Calculated properties

monoclinic TiSnS3Se [C2/m] by GGA-PBEsol -> lowest q = 0 optical phonon frequency ν_opt (minus sign if imaginary) -103.1 1/cm
cubic TiPd7 [Fm-3m] by optB86b-vdW -> mean atomic volume 14.8 Å^3/atom
wurtzite indium antimonide, +0.75% uniaxial strain along [0001] by r²SCAN -> average transverse strain -0.134 %
tetragonal Ti2Rh [I4/mmm], -3.6% biaxial strain in the (001) plane by LAK -> mean atomic volume 15.4 Å^3/atom
BaCdOSe [P63mc] by GGA-PBEsol -> lowest q = 0 optical phonon frequency ν_opt (minus sign if imaginary) 40.86 1/cm, average high-frequency dielectric constant 5.703, directionally averaged lattice thermal conductivity κL at 300 K 2.855 W/(m·K), κ_lat ⊥ c at 300 K 3.269 W/(m·K), lattice contribution to the c-axis thermal conductivity at 300 K 2.027 W/(m·K), orientation-averaged phonon thermal conductivity at 300 K for isotopically pure material 2.884 W/(m·K)
orthorhombic ZrMoSi [Fmmm] by GGA-PBEsol -> polycrystalline longitudinal sound velocity 6.599 km/s, polycrystalline transverse sound velocity 3.806 km/s, Debye temperature from elastic constants 498.7 K
hexagonal TeAsI [P6_3mc] by LDA -> second-order elastic constant C13 15.26 GPa, second-order elastic constant C33 37.66 GPa, second-order elastic constant C44 14.20 GPa, VRH Poisson's ratio 0.251
monoclinic Sc6Bi3TeSe2 [C2/m] by r²SCAN -> heat of formation -1.22 eV/atom
tetragonal Y3AgZn2 [P4/mmm] by r²SCAN+SOC -> heat of formation -0.39 eV/atom
tetragonal SrZn2InGa [I4mm] by r²SCAN+SOC -> near-Fermi-level density of states (DOS, window half-width ≈ 0.2 eV) 0.321 states/eV per atom
cubic Mn2CoGa [F-43m], +0.8% biaxial strain in the (111) plane by LAK -> near-Fermi-level density of states (DOS, window half-width ≈ 0.2 eV) 0.532 states/eV per atom, mean magnitude of the group velocity on the Fermi surface 3.810 10⁵ m/s, spin polarization near EF -27.04 %, maximum site-projected spin moment 3.660 Bohr magnetons
Heusler MnCo2Si [Fm-3m], -1% biaxial strain in the (001) plane by HSE -> lowest q = 0 optical phonon frequency ν_opt (minus sign if imaginary) 274.2 1/cm
trigonal In2GaAlP4 [P3m1], at 4 GPa by r²SCAN -> mean atomic volume 22.0 Å^3/atom
GaN [P42/mnm] by GGA-PBEsol -> polycrystalline longitudinal sound velocity 7.087 km/s, polycrystalline transverse sound velocity 3.889 km/s, Debye temperature from elastic constants 565.5 K; vs measured: GaN (P63mc): transverse speed of sound 4.44 km/s (from the single-crystal elastic constants); GaN (wurtzite, P63mc): longitudinal speed of sound 8 km/s, Debye temperature 600 K
hexagonal Sc2TiZn6 [P6/mmm] by HSE -> magnetization M 0.16 μ_B/atom
tetragonal Nb2PtPd [I4/mmm] by GGA-PBEsol -> bulk modulus K 235 GPa